Simulation summary

At the HSE level, a (010)-oriented monoclinic BaGaSnSb3 surface [P21/m, #11] (film thickness 4.5 Å) shows a theoretical smallest direct gap of 1.088 eV.
At the r²SCAN level, CaMnIrO4 [P2/m] shows an E_form of -1.88 eV/atom.
At the r2SCAN+rVV10 level, a neutral vacancy on the Y sublattice (V_Y) in tetragonal Y2RuCoSi2 [P-4m2, #115] (simulation box of 24 atoms) shows a density of states N(E) averaged over approximately E_F ± 0.4 eV of 0.547 states/eV per atom.
At the PET-OMat-S (machine-learned potential) level, a (111)-oriented cubic Mg2Rh6C surface [Fm-3m, #225] (film thickness 9.0 Å) shows an E_surf of 1.66 J/m^2.
At the rev-vdW-DF2 level, a (100)-oriented orthorhombic RuWO5 surface [Pmma, #51] (film thickness 9.6 Å) shows a theoretical band gap of 0.00 eV.
According to r²SCAN, a substitutional P impurity at the N site (P_N) (next to 3 Hf and 3 V) in trigonal HfV3Ga2N2 [P3m1, #156] (1 in every 8 substituted) has a substitution energy of 2.83 eV.
At the HSE12s level, β-quicksilver [I4/mmm, #139] (remark: doubtful) shows a density of states N(E) averaged over approximately E_F ± 0.4 eV of 0.198 states/eV per atom.
At the GGA-PBEsol level, Zn substituting for Ge in α-GeTe [R3m] (1 in 16) (remark: doubtful: the k-points may have missed a band edge, or a crossing of bands) shows a theoretical max. energy gap near E_F of 0.335 eV and a theoretical energy gap between occupied and unoccupied states of 0.335 eV. As measured, undoped GeTe (distorted rock salt, R3m) has a band gap of 0.6 eV.
At the GGA-PBEsol level, a (001)-oriented orthorhombic SrHN surface [Pnma, #62] (film thickness 11.1 Å) shows an IP of 2.45 eV.
At the HISS level, a neutral C interstitial in CaCo3B2 [P6/mmm] (36-atom cell) shows a density of states N(E) averaged over approximately E_F ± 0.4 eV of 0.152 states/eV per atom.
At the r²SCAN level, the (010) surface of BaPd2SnSb [P21/m] (7.0 Å film) shows a work function Φ of 3.56 eV.
According to r²SCAN, a neutral Zn vacancy in Mg2CdZnO4 [P4/mmm] (32-atom cell) (remark: doubtful: the moment doesn't fit the electron count, so bands are partly filled on this k-mesh) has a total magnetization of the cell of 1.756 μ_B and a largest atomic spin magnetic moment of 0.179 μ_B.
According to SG4, a (100)-oriented monoclinic TiNb4 surface [C2/m, #12] (film thickness 6.7 Å) has a density of states N(E) averaged over approximately E_F ± 0.2 eV of 1.294 states/eV per atom.
At the r²SCAN level, NiSiO3 [C2/c] shows a largest atomic spin magnetic moment of 1.718 μ_B.
At the PBE0-1/3 level, a neutral vacancy on the Sb sublattice (V_Sb) in orthorhombic Ga6PAs3Sb2 [C222, #21] (simulation box of 24 atoms) shows a theoretical max. energy gap near E_F of 0.449 eV and a theoretical energy gap between occupied and unoccupied states of 0.000 eV.
At the HSE level, a (11-20)-oriented rhombohedral ordered CdSe0.75Te0.25 surface [R3m, #160] (film thickness 6.6 Å) shows a conduction band minimum below the vacuum level of 3.78 eV.